Crystal; Space group; Theory; Remark; Result; observed
lithium calcium germanate; I-42m; G0W0 with the Bethe-Salpeter equation (from r²SCAN); -; "calculated G0W0+BSE optical gap 6.79 eV; energy of the lowest-lying direct excitonic state at the G₀W₀+BSE level 6.79 eV; calculated exciton binding energy E_b accounted for in the optical band gap 0.59 eV"; -
orthorhombic perovskite yttrium scandate; -; G0W0 with the Bethe-Salpeter equation (from r²SCAN); -; "calculated G0W0+BSE optical gap 6.37 eV; energy of the lowest-lying direct excitonic state at the G₀W₀+BSE level 6.41 eV; calculated exciton binding energy E_b accounted for in the optical band gap 0.75 eV"; YScO3 (phase not stated): band gap = 5.8 eV (film, co-sputtered on Ge)
potassium scandium diphosphate; P21/c; G0W0 with the Bethe-Salpeter equation (from r²SCAN); -; "calculated G0W0+BSE optical gap 7.11 eV; energy of the lowest-lying direct excitonic state at the G₀W₀+BSE level 7.20 eV; calculated exciton binding energy E_b accounted for in the optical band gap 1.50 eV"; -
Ca3Al2Ge3O12; Ia-3d; G0W0 with the Bethe-Salpeter equation (from r²SCAN); -; "calculated G0W0+BSE optical gap 6.31 eV; energy of the lowest-lying direct excitonic state at the G₀W₀+BSE level 6.31 eV; calculated exciton binding energy E_b accounted for in the optical band gap 0.51 eV"; optical gap = 6.0 eV (garnet, approximate, absorption edge near 210 nm, diffuse reflectance)
orthorhombic yttrium fluoride; Pnma; G0W0 with the Bethe-Salpeter equation (from r²SCAN); -; "calculated G0W0+BSE optical gap 10.50 eV; energy of the lowest-lying direct excitonic state at the G₀W₀+BSE level 10.50 eV; calculated exciton binding energy E_b accounted for in the optical band gap 1.76 eV"; -
Mg6GeO8; Fm-3m; G0W0 with the Bethe-Salpeter equation (from r²SCAN); -; "calculated G0W0+BSE optical gap 7.12 eV; energy of the lowest-lying direct excitonic state at the G₀W₀+BSE level 7.12 eV; calculated exciton binding energy E_b accounted for in the optical band gap 0.49 eV"; -
ordered Mg0.8Zn0.2O; I4/m; G0W0 with the Bethe-Salpeter equation (from r²SCAN); estimated for the indirect exciton, with the direct one at 6.53 eV; calculated G0W0+BSE optical gap 5.87 eV; -
BaB2Se6; Cmce; G0W0 with the Wannier-Mott model (from r²SCAN); with the binding by the Wannier-Mott model; "calculated G0W0+BSE optical gap 2.95 eV; energy of the lowest-lying direct excitonic state at the G₀W₀+BSE level 2.95 eV"; -
scheelite-type calcium molybdate; I41/a; G0W0 with the Bethe-Salpeter equation (from r²SCAN); -; "calculated G0W0+BSE optical gap 4.34 eV; energy of the lowest-lying direct excitonic state at the G₀W₀+BSE level 4.34 eV; calculated exciton binding energy E_b accounted for in the optical band gap 1.37 eV"; band gap = 4.76 eV (single crystal, optical absorption edge)
BaMgSbF; P4/nmm; G0W0 with the Wannier-Mott model (from r²SCAN); with the binding by the Wannier-Mott model; "calculated G0W0+BSE optical gap 2.18 eV; energy of the lowest-lying direct excitonic state at the G₀W₀+BSE level 2.18 eV"; -
GaOF; Pnma; G0W0 with the Bethe-Salpeter equation (from r²SCAN); -; "calculated G0W0+BSE optical gap 5.40 eV; energy of the lowest-lying direct excitonic state at the G₀W₀+BSE level 5.40 eV; calculated exciton binding energy E_b accounted for in the optical band gap 0.52 eV"; -
AgBSe2; I-42d; G0W0 with the Wannier-Mott model (from r²SCAN); with the binding by the Wannier-Mott model; "calculated G0W0+BSE optical gap 2.70 eV; energy of the lowest-lying direct excitonic state at the G₀W₀+BSE level 2.70 eV"; -